vdW-DF2 gives BaCa₂P₂ (10-11) (space group P-3m1, #164) (thickness t = 7.2 Å) an IP of 3.72 eV.
DFT-HSE06 gives La substituting for Ca (La_Ca) in Ca₂ScRh₇P₃ (space group I-4m2, #119) (1 in every 4 substituted) a DOS near EF (about ±0.4 eV) of 0.455 states/eV per atom.
Experimentally, Cu3P2O8 (P-1) has an ordered moment of 0.68 μB (for Cu). DFT-PBEsol predicts that Cu₃P₂O₈ (space group R3, #146) (remark: not the ground state) has a largest local magnetic moment (spin contribution) of 0.622 μB.
mBEEF predicts that Ta substituting for Hf in HfTe2 (space group P63mc) (1 in 8) (remark: doubtful) has a DOS near EF (about ±0.4 eV) of 0.262 states/eV per atom.
DFT-PBEsol predicts that the (100) surface of Na5HCl4 (space group I4/mmm) (3.9 Å film) has an IP of 5.36 eV.
vdW-DF-C09 predicts that PtAgCu₅Al (space group R3m, #160) has a DOS near EF (about ±0.2 eV) of 0.348 states/eV per atom.
r2SCAN+D3(BJ) predicts that a neutral vacant Ge site (Va_Ge) in WMoGeSi₃ (space group P4/mmm, #123) (periodic cell with 48 atoms) has a DOS near EF (about ±0.4 eV) of 0.258 states/eV per atom.
DFT-PBEsol gives a neutral vacant B site (Va_B) (site 1 of 2) in NpB₆ (neptunium hexaboride) (space group P4/mmm, #123) (B-rich case, periodic cell with 28 atoms) a ΔEf of 2.09 eV.